Computed values

rhombohedral ScIn3O6 (scandium indium oxide) (R3), Zn substituting for In (Zn_In) (site 3 of 3), 1 in every 12 substituted by DFT-LDA → substitutional energy 2.6 eV
trigonal ordered Ta0.5Nb0.5C (P-3m1) by r2SCAN meta-GGA → a-axis lattice constant 3.701 Å, c-axis length 8.850 Å
trigonal Ga3P2As (P3m1) by DFT-LDA → computed energy gap 1.2 eV
monoclinic CSi5 (C2/m) by MACE-MPA-0 (machine-learned potential) → shear modulus (VRH average) 45.65 GPa, Hill Young's modulus EH 114.1 GPa, νH 0.250, empirically estimated Vickers hardness 6.893 GPa, isotropic aggregate VP 7.402 km/s, isotropic aggregate VS 4.273 km/s
rhombohedral barium metatitanate (R3m) by r2SCANh → computed energy gap 3.7 eV [lab value: BaTiO3 (perovskite, P4mm): band gap 3.3 eV (approximate)]
CsRbSnI6 (F-43m) by revPBE → volume per atom 54 Å^3/atom
ZnAuGe2 (Pmn21), (100) surface, 4.0 Å film by DFT (PBE) → specific surface energy 0.5 J/m2
2H-WSSe, neutral missing Se atom (v_Se), cell size N_atoms = 24 by HSE06@PBE → computed largest energy gap near the Fermi level 0.905 eV, computed occupied-unoccupied gap 0.905 eV [lab value: WSSe (P3m1): optical gap 1.89 eV (film, 1 layer, 4 K, reflectance contrast and photoluminescence)]
rhombohedral LuScSbBi (R3m) by DFT (PBE) → volume per atom 28 Å^3/atom
monoclinic Sn2Si4C5Ge (Pm), neutral C antisite on the Sn site (C_Sn) (4-fold site), cell size N_atoms = 24 by r2SCAN meta-GGA → average outward displacement of the defect's nearest neighbors -0.062 Å, largest atomic shift in the host crystal 0.503 Å
orthorhombic Sb2Se3 (diantimony triselenide) (Pnma), 2D sheet, number of layers: 2 by RPBE+D3 → computed min. direct gap 0.955 eV [lab value: bulk Sb2Se3 (Pnma): smallest direct gap 1.22 eV]
MgZnSe2 (P3m1), (11-20) surface, 4.1 Å film by PBE0@PBE → computed min. direct gap 4.607 eV
CdHgZn2Cl8, sheet by DFT (PBE) → formation energy from the elements -1.0 eV/atom
tetragonal CuMnSb (copper manganese antimonide) (I-4m2), Cd substituting for Sb (Cd_Sb), 1 in every 8 substituted by DFT (PBEsol) → a-axis lattice constant 4.241 Å, c-axis length 5.889 Å, avg. dopant–NN distance (4 neighbors) 2.602 Å, relative change in volume per atom -0.752 %
rhombohedral PbCdTe2 (lead cadmium telluride) (R3m), 2D sheet, layer number N = 1 by DFT-LDA → computed min. direct gap 0.911 eV
cubic Mo6InAs (molybdenum indium arsenide) (Pm-3), Si substituting for In (Si_In), 1 in every 4 substituted by DFT (PBEsol) → a-axis lattice constant 4.958 Å, avg. dopant–NN distance (12 neighbors) 2.715 Å, relative change in volume per atom -1.499 %
monoclinic CoPdGe2 (cobalt palladium germanide) (P21), (100) face, 9.5 Å thin film by DFT (PBE) → work function φ 4.6 eV
K2NiF4-type Sr2VO4, (001) face, 6.3 Å thin film by DFT (PBEsol) → net spin moment 0.1 μB per atom
cubic Ti (titanium) (Fm-3m), (110) face, 5.7 Å thin film by DFT (PBE) (remark: doubtful: it includes the strain energy of another functional's geometry) → specific surface energy 1.9 J/m2 [lab value: Ti (phase not stated): mean surface energy 1.69 J/m² (at melting point)]
rhombohedral CuCrS2 (copper chromium disulfide) (R3m), Cl substituting for S (Cl_S) (4-fold site), 1 in every 14 substituted by DFT (PBEsol) → substitutional energy 0.5 eV
D019 WIr3, (0001) face, 11.0 Å thin film by DFT-LDA → N(E) within ~0.2 eV of EF 0.695 states/eV per atom
rhombohedral BaSnPCl (R3m) by LAK (remark: doubtful: it includes the strain energy of another functional's geometry) → formation energy from the elements -1.3 eV/atom
orthorhombic ordered W0.5Mo0.5 (Cmmm) by DFT (PBE) → volume per atom 16 Å^3/atom
MnFe2Co (Imm2), (010) surface, 4.0 Å film by DFT (PBE) → nearest-neighbor distance averaged over all atoms 2.378 Å, slab thickness d between the centres of the outermost atoms 2.431 Å, min. internuclear distance 2.342 Å
monoclinic indium(II) selenide (C2/m), 2D sheet, number of layers: 3 by PBEsol+D3(BJ) → E_vac − E_VBM 5.4 eV
WS2 (tungsten(IV) sulfide), neutral missing W atom (v_W) in a sheet, cell size N_atoms = 36 by DFT (PBE) → vertical height h between the lowest and highest atoms 3.155 Å, average outward displacement of the defect's nearest neighbors 0.062 Å, largest atomic shift in the host crystal 0.077 Å
perovskite potassium trifluoronickelate (Pm-3m), Tl substituting for K (Tl_K), 1 in every 6 substituted by r2SCAN meta-GGA → net spin magnetisation per cell 0.000 μ_B, maximum atom-resolved spin moment 1.706 μ_B
hexagonal ferrous telluride (P63/mmc) by HSE06 hybrid DFT → net spin moment 1.3 μB per atom
trigonal ZrNb3C2N2 (P3m1), (11-20) face, 7.7 Å thin film by r2SCAN meta-GGA → N(E) within ~0.2 eV of EF 0.524 states/eV per atom
tetragonal FeGa3 (iron trigallide) (P42/mnm), (001) face, 9.9 Å thin film by DFT (PBE) (remark: doubtful) → nearest-neighbor distance averaged over all atoms 2.412 Å, slab thickness d between the centres of the outermost atoms 9.660 Å, min. internuclear distance 2.332 Å
cubic Rb2SiF6 (rubidium silicofluoride) (Fm-3m), (110) face, 12.2 Å thin film by r2SCAN meta-GGA → specific surface energy 0.2 J/m2
La2BiO2 (I4/mmm), (100) surface, 6.1 Å film by DFT (PBE) → nearest-neighbor distance averaged over all atoms 2.475 Å, slab thickness d between the centres of the outermost atoms 4.109 Å, min. internuclear distance 2.259 Å